Computed values

Compound  Symmetry  Case  Theory  Remark  Result  experiment
half-Heusler LiInSn  #216  (110) surface, slab thickness = 7.1 Å  PBEsol  -  electron work function 4.19 eV  -
karrooite (MgTi2O5)  -  -  PBE  doubtful: it includes the strain energy of another functional's geometry  formation energy -2.97 eV per atom  formation enthalpy = -3.251 eV/atom (298 K, NIST-JANAF thermochemical tables)
Ga8Se5S3  Cm  neutral Se vacancy (site 1 of 5), 32-atom cell, from the pure elements  PBE+D3(BJ)  -  defect formation energy 2.88 eV  -
SiC  #166  (11-20) surface, slab thickness = 13.9 Å  HSE06  doubtful: the step to a band edge, which was taken from another method's bands, may not hold here  valence band maximum below the vacuum level 5.12 eV  SiC (phase not stated): ionisation energy = 6.5 eV (approximate value)
tungsten phosphide WP  #109  -  PBEsol  -  formation energy -0.45 eV per atom  -
nickel sulfide Ni3S2  #155  (0001) surface, slab thickness = 4.8 Å  PBE  -  DOS within ~0.2 eV of E_F 1.277 states/eV per atom  -
KCd4P3  R-3m  neutral P-on-Cd antisite (3-fold site), under -3% of biaxial strain in the (0001) plane, 32-atom cell  HSE06  -  computed energy gap between occupied and unoccupied states 0.000 eV  -
tin germanide SnGe15  #156  arsenic substituting for germanium (site 5 of 15), 1 of 45 replaced  PBEsol  -  energy of substitution 0.45 eV  -
Cs2PtBr6  -  (110) film, about 8 Å thick, with H for the outermost Br  PBEsol  -  height difference Δz between the highest and lowest atoms 6.313 Å; distance from a substituted site to the nearest host atom in the film 1.545 Å  -
Co2Os  C2/c  -  SCAN  doubtful: it includes the strain energy of another functional's geometry  mixing energy relative to Os and Co in the P63/mmc structure 217.9 meV per atom  -
B2 FeRh  -  (110) surface, slab thickness = 8.5 Å  PBE  doubtful  DOS within ~0.2 eV of E_F 0.773 states/eV per atom  -
ZrCuSiAs  #129  (100) surface, slab thickness = 5.5 Å  RPBE  -  DOS within ~0.2 eV of E_F 0.599 states/eV per atom  -
SnSi2Ge3N8  Pm  -  PET-OMAD-S (machine-learned potential)  -  formation energy -0.40 eV per atom  -
WC-type WN  -  neutral carbon in an interstitial position, 36-site supercell, μ_W at the W-rich limit  PBE  -  defect formation energy 2.60 eV  -
W2Se3S  Cm  sheet, 1 layer  PBE+D3(BJ)  doubtful  valence band maximum below the vacuum level 5.04 eV  -
Ge3Si3N8  R3  Al substituting for Ge, 1 in 6  PBE  -  computed widest gap in the density of states around E_F 2.994 eV; computed energy gap between occupied and unoccupied states 0.000 eV  -